DFT results

C2 Ga2 In1 (I4/mmm, tetragonal)
functional: MACE-MPA-0 (machine-learned potential)
remark: without LO-TO splitting
top optical phonon: 397 cm⁻¹

Al3 Ga2 In1 P6 (Pm, monoclinic)
functional: r2SCAN
remark: without LO-TO splitting
top optical phonon: 445 cm⁻¹

O6 Pb2 Sn1 Ti1 (P4mm, tetragonal)
functional: PBEsol
remark: without LO-TO splitting
top optical phonon: 730 cm⁻¹

Ca1 O2 Zn1 (P-4m2, tetragonal)
functional: rigid-ion Morse (force field)
remark: doubtful: it relaxed to a cell whose proportions differ from the given one's by over 8%; without LO-TO splitting
top optical phonon: 596 cm⁻¹

Ba3 O9 Sn2 Zr1 (Cmmm, orthorhombic)
functional: MACE-MPA-0+D3(BJ) (machine-learned potential)
remark: without LO-TO splitting
top optical phonon: 708 cm⁻¹

ErTlSe2 (R-3m)
functional: PET-OMat-S (machine-learned potential)
remark: without LO-TO splitting
top optical phonon: 157 cm⁻¹

Hg1 Na3 (Fm-3m, cubic), P = 3 GPa
functional: PBEsol
remark: without LO-TO splitting
top optical phonon: 180 cm⁻¹

Hf2 Mg1 Ti1 (Pmm2, orthorhombic)
functional: SevenNet-0 (machine-learned potential)
remark: without LO-TO splitting
top optical phonon: 211 cm⁻¹

Al1 Pd3 (Pm-3m, cubic), lattice parameters set to Ni3Al values
functional: r2SCAN
remark: without LO-TO splitting
top optical phonon: 429 cm⁻¹

InVO4 (I41/amd), on the lattice of LuVO4
functional: PBEsol
remark: without LO-TO splitting
top optical phonon: 869 cm⁻¹
experiment: unstrained InVO4 (Cmcm): highest zone-centre phonon = 918 cm⁻¹ (Raman)

alpha′-Ag3In
functional: PBE
remark: without LO-TO splitting
top optical phonon: 140 cm⁻¹

Zn2Sn2GeO8 (C2/m)
functional: MACE-MPA-0 (machine-learned potential)
remark: without LO-TO splitting
top optical phonon: 674 cm⁻¹

In1 N2 Sc1 (Pmn2_1, orthorhombic), +2.4% strain along [001], no Poisson relaxation
functional: r2SCAN
remark: without LO-TO splitting
top optical phonon: 612 cm⁻¹

Ge2 Nb1 Si2 Ti1 (F222, orthorhombic)
functional: MACE-MPA-0 (machine-learned potential)
remark: without LO-TO splitting
top optical phonon: 347 cm⁻¹

I1 Lu1 P1 Tl1 (R3m, rhombohedral), -1.2% equibiaxial strain in (0001)
functional: PBE+D3(BJ)
remark: without LO-TO splitting
top optical phonon: 271 cm⁻¹

Fe1 Ru1 Se2 Te2 (P2/m, monoclinic)
functional: PBE
remark: doubtful; without LO-TO splitting
top optical phonon: 288 cm⁻¹

Ga1 O4 V1 (P-42_1m, tetragonal)
functional: SevenNet-0 (machine-learned potential)
remark: without LO-TO splitting
top optical phonon: 876 cm⁻¹

Ge5 Si1 (P3m1, trigonal)
functional: GFN1-xTB (tight binding)
remark: without LO-TO splitting
top optical phonon: 317 cm⁻¹

Cd1 Te1, +0.75% equibiaxial strain in (001)
functional: Stillinger-Weber (force field)
remark: without LO-TO splitting
top optical phonon: 169 cm⁻¹
experiment: unstrained Cd1 Te1 (F-43m): highest zone-centre phonon = 141 cm⁻¹ (Raman scattering)

In3 Li1 (Pm-3m, cubic)
functional: LDA
remark: without LO-TO splitting
top optical phonon: 224 cm⁻¹

C2 Ga1 V1 (P6_3mc, hexagonal)
functional: PBE
remark: without LO-TO splitting
top optical phonon: 856 cm⁻¹

CdNi2SiO6 (P-3m1)
functional: PET-OMat-S (machine-learned potential)
remark: doubtful: it relaxed to a cell whose proportions differ from the given one's by over 8%; without LO-TO splitting
top optical phonon: 663 cm⁻¹

Br2 Cd1 H1 Na1 (Pmmm, orthorhombic)
functional: MACE-MPA-0 (machine-learned potential)
remark: without LO-TO splitting
top optical phonon: 1649 cm⁻¹

anti-Ruddlesden-Popper Ca4Sb2O
functional: PBE+D4
remark: without LO-TO splitting
top optical phonon: 338 cm⁻¹